[HISS] triclinic ordered ReAs1.5P2.5 in P1, No. 1: calculated band gap = 0.8 eV
[r2SCAN] orthorhombic Tl2Ba2O5 in Ima2, No. 46, +1.2% (001) biaxial strain: lowest zone-center optical phonon frequency (negative if imaginary) = -314.1 cm^-1
[PBEsol] monoclinic Ga2Al3InN6 in Cm, No. 8: static ε_r = 10
[AM05] tetragonal AlNbO4 (aluminum niobate) in I41md, No. 109, [001]–[100] shear strain: +1.5%: strain energy E_s = 0.777 meV atom⁻¹, shear stress = 1.652 GPa
[r2SCAN] AlGaNP in P1, +0.75% uniaxial strain along [100]: mean atomic volume = 15 Å^3/atom
[PET-OMAD-S (machine-learned potential)] cubic AlAuZr in F-43m, No. 216: ΔE_f = -0.6 eV atom⁻¹
[PBEsol] hexagonal Cd4SO3 in P63mc, No. 186: mass density = 6.074 g/cm³, nearest-neighbor distance averaged over all atoms = 2.239 Å, a = 7.461 Å, cell parameter along the c axis = 6.008 Å, average bond length from S to its 4 closest atoms = 2.496 Å, average bond length from O to its 4 closest atoms = 2.210 Å
[MS-B86bl] monoclinic SnHg2GeAs2P2 in C2, No. 5: ΔE_f = 0.0 eV atom⁻¹
[HSE06] trigonal AlB2Sb3 in P3m1, No. 156 (remark: without LO-TO splitting): ω_max(Γ) = 601 cm^-1
[LDA] rhombohedral Hg4SSeTe2 in R-3m, No. 166, under an applied pressure of 1.5 GPa: mean atomic volume = 23 Å^3/atom
[PBEsol] trigonal ordered HgSe0.625Te0.375 in P3m1, No. 156 (remark: without LO-TO splitting): ω_max(Γ) = 171 cm^-1
[EAM (force field)] TiNiCuAl in F-43m, at 4 GPa: mean atomic volume = 14 Å^3/atom
[LDA] trigonal Nb2FePb3O9 in P-3m1, No. 164 (remark: doubtful: it includes the strain energy of another functional's geometry): ΔE_f = -2.1 eV atom⁻¹
[BLYP] monoclinic W2SrO6 in C2/m, No. 12: calculated band gap = 1.4 eV
[PBEsol] TiPtNi2 in P4/mmm: lowest zone-center optical phonon frequency (negative if imaginary) = 148.6 cm^-1, phonon-limited basal-plane resistivity at 300 K = 10.88 μΩ·cm, phonon resistivity ρ_ph parallel to c at T = 300 K = 14.31 μΩ·cm, electron-phonon coupling constant λ = 0.063, electron MFP at 300 K = 42.65 nm
[BEEF-vdW] tetragonal In3Ta in I4/mmm, No. 139: mean atomic volume = 22 Å^3/atom
[r2SCAN] hexagonal InNb4SiC2 in P-6m2, No. 187, using the Nb4InGaC2 cell parameters: phonon-limited basal-plane resistivity at 300 K = 24.99 μΩ·cm, phonon resistivity ρ_ph parallel to c at T = 300 K = 172.3 μΩ·cm, electron-phonon coupling constant λ = 0.440, electron MFP at 300 K = 5.310 nm
[SevenNet-0 (machine-learned potential)] BaSnAs in P21/m: bulk modulus K = 34 GPa
[r2SCAN] tetragonal Ni2YbSi2 in I4/mmm, No. 139, -1.5% (100) biaxial strain (remark: without LO-TO splitting): ω_max(Γ) = 403 cm^-1
[r2SCAN+D3(BJ)] VF5 in Cc, at 1.5 GPa: calculated smallest direct gap = 3.767 eV
[DD-r2SCANH+SOC] CsAgPbF6 in P312: calculated band gap = 6.3 eV
[HSE06] PbPtS2Se2 in Imm2 (remark: doubtful: it includes the strain energy of another functional's geometry): ΔE_f = -0.2 eV atom⁻¹
[PBEsol] akimotoite (magnesium metasilicate), +1.5% [0001] uniaxial strain (remark: without LO-TO splitting): ω_max(Γ) = 765 cm^-1; vs expt.: unstrained MgSiO3 (R-3): highest zone-centre phonon 802 cm⁻¹ (powder, 293 K, Raman spectroscopy)
[r2SCAN] monoclinic Y4GaInSb6 in Cm, No. 8: near-Fermi-level density of states (DOS, window half-width ≈ 0.4 eV) = 0.173 states/eV per atom